DFT results

Calculations on orthorhombic Sn₃Pd₅Ba₂ in Ibam with DFT (r2SCAN) yield a ΔHf of -0.68 eV per atom.
With DD-r²SCANH with spin-orbit coupling, we obtain for chalcopyrite LiGaTe2 in I-42d a lowest direct band-to-band transition energy minus band gap in DD-r2SCANH of 0.13 eV.
With DFT (r2SCAN), we obtain for the tetragonal IrNiHf₄(211) surface in I422 a specific surface energy of 1.97 J m-2.
With DFT (r2SCAN), we obtain for Th2Cu2Au in P4/mbm a total magnetic moment per atom of 0.00 Bohr magnetons per atom.
With DFT (r2SCAN), we obtain for the hexagonal Al₄MgLa(10-13) surface in P6/mmm a specific surface energy of 1.05 J m-2.
Calculations on orthorhombic Sn₇Ag₂₄Cu in Imm2 with DFT (r2SCAN) yield a modulus of elasticity in shear of 26 GPa and a modulus of elasticity of 71 GPa.
Calculations on takedaite (calcium orthoborate) with the study of doping limits (r²SCAN, against HSE06's band edges) yield an n-type Fermi-level limit below EC of 1.383 eV and a Fermi-level limit for hole doping, measured upward from the top of the valence band of 0.70 eV.
Calculations on tetragonal Fe₃MnSi₈ in P4/mmm with DFT (r2SCAN) (remark: the magnetic order is undecided) yield a maximum magnetic moment on an individual atom of 0.72 μ_B, a spontaneous magnetization of 0.09 T, an absolute spin polarisation at the Fermi level of 8 % and an energetic preference for ferromagnetism over the lowest-lying alternative ordering of 7 meV per magnetic atom.
Calculations on monoclinic W₂AuTmO₈ in P2/c with DFT (r2SCAN) (remark: 4f levels left out) yield a calculated energy band gap of 1.35 eV.
Calculations on orthorhombic tin monoxide in Cmce with DD-RSH-CAM with spin-orbit coupling yield a calculated bandgap difference (lowest direct − fundamental, DD-RSH-CAM) of 0.31 eV.
Calculations on the orthorhombic Bi₃SrBa(101) surface in Pnna with RPBE (remark: on (101), N next to Ba and Sr, H to Bi) yield a DFT-RPBE energy of side-by-side NH₃ dissociation products of 0.46 eV.
With DFT (r2SCAN), we obtain for the (103) surface of MnNi7As2 in I4/mmm a specific surface energy of 1.44 J m-2.
Calculations on chalcopyrite CuBSe₂ in I-42d with hybrid DFT (HSE06) yield a volume of 17.0 Å^3/atom.
With r²SCAN+U, we obtain for triclinic NbCuO₃F in P-1 a calculated minimum direct band gap of 2.62 eV and a calculated Eg^SOC of 2.54 eV.
As measured, PdSeO3 (P21/m) has a volume of 15.14 Å³/atom (193 K, diffraction). Calculations on PdSeO3 in P21/m with optB86b-vdW yield a volume of 15.1 Å^3/atom.
With DFT (r2SCAN), we obtain for VFe in Fd-3m a mean surface energy of the equilibrium morphology of 2.844 J m-2, a percentage area of the main crystallographic form in the equilibrium habit of 33 %, a degree of flatness of the equilibrium particle shape of 1, an elongation of the equilibrium crystal habit of 1, a sphericity of the Wulff shape of 0.98 and a formation energy at a particle size of 5 nm of 0.194 eV per atom.